DFT results

* AuSi4 in Ccce: DFT-LDA calculated band gap 0.0 eV
* MgZr3As in Pm-3m: hybrid DFT (HSE06) calculated band gap 0.0 eV
* KTlO in C2/m, under uniaxial strain of -3.6% in the [010] direction: DFT (PBEsol) calculated band gap 1.0 eV
* C2H8ClN5O in P-1, -4.5% uniaxial strain along [001], other dimensions held: HSE06+D3(BJ) calculated band gap 5.8 eV
* GdTlS2 in R-3m: ωB97X calculated band gap 6.2 eV
* TiZrCN in R3m, uniaxially strained by -2.4% along [1-100], zero transverse strain: hybrid DFT (HSE06) calculated band gap 0.0 eV
* Mo3S4 in R-3: HSEsol calculated band gap 0.0 eV; vs observed: band gap = 0 eV (Mo6PbS8 type, a metal, no gap)
* ZnWO4 in P2/c: HSEsol calculated band gap 4.3 eV
* PdPtSi2 in Pmc21: DFT (r2SCAN) calculated band gap 0.0 eV
* La3Tl in Pm-3m: hybrid DFT (HSE06) calculated band gap 0.0 eV; vs observed: band gap = 0 eV (L1_2, AuCu3 type, a metal, no gap)
* SrMg2Ir4Si4 in I-42m: WC calculated band gap 0.0 eV
* Sn6H16O4P2 in P-1: DD-RSH-CAM calculated band gap 3.8 eV
* SrMgLa2O5 in Immm: DFT (r2SCAN) calculated band gap 3.2 eV
* NaHg2InS4 in Cm: AM05 calculated band gap 0.6 eV
* pyrochlore Bi2Sn2O7 in Fd-3m, -1% uniaxial strain along [110]: M08-SO calculated band gap 6.2 eV; vs observed: unstrained Bi2Sn2O7 (phase not stated): optical gap = 2.75 eV (Tauc plot, hydrothermal powder, UV-vis diffuse reflectance)
* SnPb5S3Te3 in Cm: hybrid DFT (HSE06) calculated band gap 0.7 eV
* HfTe in P4/nmm: LDA (VWN) calculated band gap 0.0 eV
* Hf6SnBi2 in P-6: hybrid DFT (HSE06) calculated band gap 0.0 eV
* L11 PtCu in R-3m, -0.8% biaxial strain in the (10-10) plane: DFT (r2SCAN) calculated band gap 0.0 eV
* NbAs2 in C2/m, -3% biaxial strain in the (100) plane: hybrid DFT (HSE06) calculated band gap 0.0 eV; vs observed: unstrained NbAs2 (C2/m): band gap = 0 eV (a metal, no gap)
* PbGe3SSe3 in Cm, under uniaxial strain of -1.5% in the [010] direction: HISS calculated band gap 0.7 eV
* LaFBr2 in P63/mmc: r²SCAN+D3(BJ) calculated band gap 4.2 eV
* Ru5CoNi2 in I4/mmm, under 16 GPa pressure: SCAN calculated band gap 0.0 eV
* V6PtAl in Pm-3: hybrid DFT (HSE06) calculated band gap 0.0 eV